DFT-HSE06 gives Sc2MoO5 in P21/c a theoretical band-gap energy of 0.3 eV. In the lab, Cs3Sb2I9 (P-3m1) shows a band gap of 2.04 eV (2D layered, approximate). HSEsol predicts that layered cesium antimony iodide has a theoretical band-gap energy of 1.8 eV. r2SCAN+rVV10 predicts that Sc<sub>2</sub>TaS<sub>5</sub> in P-1 has a theoretical band-gap energy of 0.0 eV. DFT-HSE06 gives CaSc<sub>3</sub>O<sub>5</sub> in Cmcm a theoretical band-gap energy of 0.0 eV. DFT-HSE06 gives LiFeMoO<sub>4</sub>Cl in P2<sub>1</sub>/m a theoretical band-gap energy of 2.9 eV. DFT-HSE06 gives Zn9Be2Mn2As2Te10 in P42/nmc a theoretical band-gap energy of 1.6 eV. DFT-HSE06 predicts that TlCaCd<sub>4</sub>O(OH)<sub>6</sub>F<sub>5</sub> in Pm has a theoretical band-gap energy of 3.3 eV. In experiments on InI3 (R-3), the band gap is 2.01 eV (powder, diffuse reflectance). HSEsol predicts that indium(III) iodide (InI<sub>3</sub>) in R-3 has a theoretical band-gap energy of 2.6 eV. r2SCAN+rVV10 gives In<sub>4</sub>As<sub>2</sub>S<sub>3</sub> in Cc a theoretical band-gap energy of 1.1 eV. r2SCAN+rVV10 gives bismuth orthoborate (BiBO<sub>3</sub>) in P6<sub>3</sub>22 a theoretical band-gap energy of 3.1 eV. r2SCAN+rVV10 gives Ca3LaGaSb4 in P21/c (remark: without spin-orbit coupling) a theoretical band-gap energy of 0.0 eV. HSEsol predicts that K<sub>2</sub>ZnSb<sub>2</sub>Te<sub>5</sub> in P2<sub>1</sub>/m has a theoretical band-gap energy of 1.1 eV. r2SCAN+rVV10 gives Ti2SiN4 in P21/c a theoretical band-gap energy of 0.0 eV. Experimentally, Ta2PdSe6 (C2/m) has a band gap of 0 eV (a metal, no gap). DFT-HSE06 gives Ta<sub>2</sub>PdSe<sub>6</sub> in C2/m a theoretical band-gap energy of 0.0 eV. DFT-HSE06 predicts that CaLa2As2Te in P3m1 has a theoretical band-gap energy of 0.8 eV. r2SCAN+rVV10 gives Cu2Ge2Te3 in R3 a theoretical band-gap energy of 0.0 eV.